First-principles data

lithium zinc selenide Li₂ZnSe₂ in P3m1, No. 156 by r2SCAN+rVV10 -> average volume per atom 18.8 Å³/atom
HfGe₂F₈ in C2/m, No. 12 by r2SCAN+rVV10 -> average volume per atom 15.0 Å³/atom
scandium vanadium silicide ScVSi in Immm, No. 71 by r2SCAN+rVV10 -> average volume per atom 16.7 Å³/atom
PrRh2Zn9 in I41/amd by r2SCAN+rVV10 -> average volume per atom 15.4 Å³/atom
manganese aluminum silicide MnAl₂Si in P4₂nm, No. 102 by r2SCAN meta-GGA -> average volume per atom 14.8 Å³/atom
Th₄Ge₃N₂ in C2/m, No. 12 by r2SCAN meta-GGA -> average volume per atom 24.1 Å³/atom
CCPS (CuCrP₂S₆) in P2₁/c, No. 14 by r2SCAN+rVV10 -> average volume per atom 19.7 Å³/atom; vs lab value: CuCrP2S6 (Pc): volume 19.53 Å³/atom (diffraction)
Ac-Sn compound AcSn₅ in Immm, No. 71 by r2SCAN meta-GGA -> average volume per atom 29.7 Å³/atom
La-Pd-In compound La₃Pd₄In₇ in C2/m, No. 12 by r2SCAN+rVV10 -> average volume per atom 22.9 Å³/atom
calcium aluminum molybdenum oxide Ca₁₆AlMo₁₅O₄₈ in P-1, No. 2 by r2SCAN+U -> average volume per atom 11.9 Å³/atom
B3 magnesium selenide by r2SCAN meta-GGA -> average volume per atom 26.2 Å³/atom
NbIn₃₁Te₁₆Se₃₂ in Cm, No. 8 by r2SCAN+rVV10 -> average volume per atom 33.8 Å³/atom
CdAg₂GeTe₂Se₂ in C2, No. 5 by r2SCAN meta-GGA -> average volume per atom 29.3 Å³/atom
Fe₈Mn₇La₈Ca₈GeO₄₈ in P1, No. 1 by r2SCAN+U -> average volume per atom 11.3 Å³/atom
CuTa2S4 in Pmn21 by optB86b-vdW -> average volume per atom 17.9 Å³/atom
potassium gold germanide K₄Au₇Ge₂ in R-3m, No. 166 by r2SCAN meta-GGA -> average volume per atom 26.4 Å³/atom; vs lab value: volume 25.47 Å³/atom (diffraction)